[r²SCAN] Zn₂SnSiO₆ [R3]: volume = 9.8 Å³/atom
[HSE06] BaSrCuO₂Se [I4/mmm]: volume = 19.0 Å³/atom
[OFR2] AlB2-type magnesium diboride: volume = 9.5 Å³/atom [experiment: volume 9.68 Å³/atom (diffraction)]
[PBEsol] Be2Si2PAs3 [C2]: volume = 18.1 Å³/atom
[r²SCAN] HfPtSi [Pnma]: volume = 16.0 Å³/atom [experiment: volume 15.91 Å³/atom (diffraction)]
[N12] CaYTeSe [Cm]: volume = 26.4 Å³/atom
[PBEsol] gamma-Si3N4 [Fd-3m], +3% uniaxial strain along [111]: volume = 8.5 Å³/atom [experiment: unstrained Si3N4 (P63/m): volume 10.39 Å³/atom (200 K, diffraction)]
[r2SCAN+rVV10] FrRbCu₂Te₂ [C2/m]: volume = 32.0 Å³/atom